formula & space group & method & result & measured \\
\hline
rhombohedral Sc-Pd-Pt-Zn compound Sc$_{4}$PdPt$_{2}$Zn & R$\bar{3}$m, rhombohedral & DFT-r2SCAN & nearest neighbours (Sc–Pd) 2.83 Å; nearest neighbours (Sc–Pt) 2.83 Å; nearest neighbours (Sc–Zn) 2.86 Å & - \\
tetragonal dysprosium silver antimonide DyAgSb$_{2}$ & P4/nmm, tetragonal & DFT-r2SCAN & volume 24 Å³ per atom & volume = 23.78 Å³/atom (diffraction) \\
tetragonal lanthanum palladium zinc silicide La$_{2}$PdZn$_{4}$Si$_{3}$ & P$\bar{4}$m2, tetragonal & DFT-r2SCAN & states at the Fermi level per eV per atom of its element (La 5d) 0.80; states at the Fermi level per eV per atom of its element (La 4f) 0.071; states at the Fermi level per eV per atom of its element (Pd 4d) 0.20; states at the Fermi level per eV per atom of its element (Zn 3d) 0.012; states at the Fermi level per eV per atom of its element (Si 3p) 0.23 & - \\
monoclinic K$_{2}$MnI$_{2}$Cl$_{2}$ & C2/m, monoclinic & DFT-HSE06 & sizes of the largest moments within atomic spheres (Mn) 4.38 μB & - \\